The (010) surface of TaWSi4 [No. 65] (12.0-Å-thick slab) was studied in optB86b-vdW, where its work function equals 4.47 eV.
The (010) surface of HfTiSiGe [No. 6] (12.9-Å-thick slab) was studied in PBEsol, where its surface energy γ equals 1.86 J m⁻².
A neutral O vacancy (V_O) (site 2 of 2) in Sc3AlO6 [No. 146] (cell size N_atoms = 40) was studied in PBEsol, where its mean outward displacement of first-shell atoms from the defect site equals 0.018 Å and its maximum host-atom displacement equals 0.042 Å.
A neutral Sb vacancy (V_Sb) in Al4PBi2Sb [No. 156] (cell size N_atoms = 32) was studied in SCAN, where its density of states within about 0.4 eV of the Fermi energy equals 0.216 states/eV per atom.
A Cl-on-S substitution (Cl_S) (4-fold site) in In2V2O3S3 [No. 5] (doped with 16.7% chlorine) was studied in PBE, where its a-axis lattice constant equals 10.89 Å, its cell parameter along the b axis equals 5.758 Å, its cell parameter along the c axis equals 6.418 Å, its mean dopant–neighbour distance over the 4 closest atoms equals 2.835 Å and its atomic volume change ΔΩ/Ω0 equals 2.029 %.
The (11-20) surface of CuPt-ordered Ga2AsSb [R3m] (8.5 Å film) was studied in PBE+D3, where its E_vac − E_VBM equals 4.72 eV.
rock salt lanthanum monoselenide [No. 225] was studied in PBE, where its density of states within about 0.4 eV of the Fermi energy equals 0.625 states/eV per atom.
A 2D sheet of SnBiSbTe4 [No. 166] (layer count 1) was studied in r²SCAN+rVV10 (remark: doubtful), where its electron affinity χ equals 4.18 eV.
Within r²SCAN+D3(BJ)-ATM, α-thorium silicate is found to have an E_f of -3.65 eV atom⁻¹. In experiments on it, the formation enthalpy is -2144 kJ/mol, or -3.703 eV/atom (powder, 298 K, oxide melt solution calorimetry).
SnGe [Pmna] was studied in r2SCAN, where its E_f equals 0.07 eV atom⁻¹.
Within r2SCAN, Al3GaAs4 [No. 215] is found to have an energy of mixing ΔE_mix (reference states: AlAs and GaAs, both in space group F-43m) of 2.564 meV per atom.
Within r2SCAN, KO3Cl phase II (remark: doubtful) is found to have a cell parameter along the c axis of 8.337 Å.
A neutral Ge vacancy (V_Ge) in TaGe2 (tantalum digermanide) [No. 153] (Ta-rich environment, 27 atoms per supercell) was studied in PBEsol, where its defect formation enthalpy ΔHf equals 1.07 eV.
N substituting for S (site 4 of 4) in TaWS4 [P-3m1] (1 in 24) was studied in r²SCAN+D3(BJ), where its density of states within about 0.4 eV of the Fermi energy equals 0.318 states/eV per atom.
In4Al2B2Sb3As5 [No. 38] was studied in r2SCAN, where its V/N equals 25.0 Å^3/atom.
Within HSEsol, the (11-20) surface of SrGeTeS6 [P312] (6.3 Å film) (remark: doubtful: the cells may differ in a second way, such as a distortion that only some of them made, so their differences needn't come from the stated change) is found to have an E_vac − E_VBM of 7.08 eV.
Within PBE+D3(BJ), a 2D sheet of NiTiCl6 [No. 146] (2 monolayers) is found to have an E_vac − E_VBM of 6.94 eV.
BaSr2Sn3O9 [No. 164] was studied in rigid-ion Morse (force field), where its c44 equals 92.20 GPa, its highest phonon frequency at q = 0 for the cell used in the calculation equals 828.9 cm^-1, its polycrystalline Poisson's ratio ν (Hill average) equals 0.251, its polycrystalline longitudinal elastic wave velocity vl equals 6.490 km/s, its transverse acoustic velocity vT in polycrystalline form equals 3.740 km/s and its Debye temperature (elastic) equals 517.2 K.
The (11-20) surface of InGaPSb [No. 160] (4.2-Å-thick slab) was studied in PBE+D3, where its computed lowest direct band-gap energy E_dir equals 1.625 eV.
The (100) surface of Ga2BAs3 [No. 44] (7.6-Å-thick slab) was studied in HSE06, where its computed lowest direct band-gap energy E_dir equals 1.272 eV.
Within SevenNet-0 (machine-learned potential), the (100) surface of In2O3 (indium oxide) [No. 12] (11.6-Å-thick slab) is found to have a surface energy γ of 0.66 J m⁻².
ZnSiAs2 [R3m] was studied in r2SCAN, where its density of states within about 0.4 eV of the Fermi energy equals 0.125 states/eV per atom.
Within PBEsol, the (001) surface of low cristobalite (silica) (10.6-Å-thick slab) is found to have a mean nearest-neighbor separation of 1.596 Å, a slab thickness between the outermost nuclei of 9.697 Å and a minimum interatomic distance of 1.524 Å.
Within HSE06@PBE, MgCdS2 [P3m1] is found to have a computed lowest direct band-gap energy E_dir of 2.920 eV.